r2SCAN+rVV10 run on Sn4SiGe3 [R3m] finished: density of states within about 0.2 eV of the Fermi level = 0.100 states/eV per atom
r²SCAN run on Cd2STe [P-4m2], +3.6% uniaxial strain along [100], other dimensions held finished: energy relative to the unstrained cell = 8.076 meV/atom, uniaxial stress, positive in tension = 2.585 GPa
HSE run on tetragonal beryllium lithium gallium selenide Be2LiGaSe4 [I-42m] finished: energy of formation = -0.95 eV per atom
HISS run on Ti4MoPd3 [P4/mmm] finished: density of states within about 0.2 eV of the Fermi level = 0.727 states/eV per atom
GGA-PBEsol run on ZnInGaSe4 [I-4] finished: energy of formation = -0.59 eV per atom
GGA-PBEsol run on monoclinic BaCF [C2/m], +1.2% isotropic strain within the (001) plane finished: energy relative to the unstrained cell = 1.478 meV/atom, mean in-plane stress, positive in tension = 0.932 GPa
GGA-PBEsol run on tetragonal calcium magnesium gold silicide CaMgAu2Si [I-4m2], in the unit cell of CaMgAu2Al finished: resistivity times mean free path, ρλ (along c) = 12.56 10⁻¹⁶ Ω m²
PBEsol+D3(BJ) run on trigonal ScAcTeO6 [P312] finished: bulk modulus = 129 GPa
HSE run on triclinic silver tin fluoride AgSnF3 [P1] finished: calculated smallest direct gap = 3.550 eV
PET-MAD-S 1.6 (machine-learned potential) run on hexagonal scandium platinum zinc silicide Sc3PtZn3Si2 [P-62m] finished: bulk modulus = 101 GPa
GFN1-xTB (tight binding) run on cubic Pd7Sn intermetallic [Fm-3m] finished: volume = 15.3 Å³ per atom
r2SCAN+rVV10 run on trigonal lead cadmium telluride PbCdTe2 [P3m1] finished: energy of formation = -0.39 eV per atom
HSE06+D3 run on β-SrBr2 [Fm-3m] (remark: without LO-TO splitting) finished: top optical phonon = 114 cm⁻¹
r²SCAN run on tetragonal Al2Cu2NiRhNb2 [P-4m2] finished: calculated band gap = 0.00 eV
HSE run on β-PbO2 [P42/mnm] finished: calculated band gap = 0.37 eV [measured: optical gap = 1.7 eV (β)]
GGA-PBEsol run on body-centered cubic gold finished: volume = 17.0 Å³ per atom [measured: Au (Fm-3m): volume = 16.96 Å³/atom (diffraction)]
PET-MAD-S 1.6+D3(BJ) (machine-learned potential) run on hexagonal LiBa2CuBi2 intermetallic [P-6m2] (remark: without LO-TO splitting) finished: top optical phonon = 359 cm⁻¹
DD-r2SCANH run on orthorhombic gallium aluminum arsenide GaAlAs2 [Pmm2] finished: calculated smallest direct gap = 2.154 eV
HISS run on L10 PdMn finished: volume = 15.7 Å³ per atom [measured: volume = 14.84 Å³/atom (diffraction)]
LDA run on rhombohedral tungsten(IV) sulfide, applied [1-100]–[11-20] shear of +1.5% finished: calculated band gap = 0.93 eV [measured: unstrained WS2 (3R, R3m): optical gap = 2.07 eV]
r²SCAN run on cubic LuCu4In intermetallic [F-43m], +2.4% isotropic strain within the (001) plane finished: volume = 15.4 Å³ per atom
r²SCAN run on monoclinic Zn2AcPAsN3 [Cm] finished: energy of formation = -0.70 eV per atom
HSEsol run on Sn3S5Se [P31m], +1.5% biaxial strain in the (0001) plane finished: calculated band gap = 1.90 eV
HSE run on tetragonal Cu2LiSbS4 [I-42m] finished: calculated band gap = 1.50 eV
HSE run on monoclinic Pb4SSe2Te [C2/m] finished: calculated smallest direct gap = 0.912 eV
MS1 run on hexagonal scandium iridium silicide ScIrSi [P-62m] (remark: doubtful: it includes the strain energy of another functional's geometry) finished: energy of formation = -1.04 eV per atom
r²SCAN run on tetragonal CsFrAt2 [P4/mmm] (remark: without LO-TO splitting) finished: top optical phonon = 53 cm⁻¹
optB86b-vdW+U run on monoclinic gadolinium orthoniobate (GdNbO4) [P2/c] finished: largest spin moment on one atom = 6.841 μB
GGA-PBEsol run on cubic cesium vanadium arsenide CsVAs2 [Fd-3m] finished: Poisson's ratio (Hill average) = 0.484
r²SCAN run on triclinic HgCdC4N4SeS3 [P1] finished: mean electronic relative permittivity = 3.450, long-wavelength refractive index (mean over directions) = 1.857
HSE run on InGaAl4N3P3 [Cm], +3% uniaxial strain along [100] finished: calculated smallest direct gap = 0.947 eV, energy relative to the unstrained cell = 7.464 meV/atom, uniaxial stress, positive in tension = 5.096 GPa
TM run on rhombohedral vanadium gallium fluoride VGaF6 [R-3], +2.25% isotropic strain within the (0001) plane finished: largest spin moment on one atom = 1.830 μB, energy relative to the unstrained cell = 0.508 meV/atom, mean in-plane stress, positive in tension = 1.186 GPa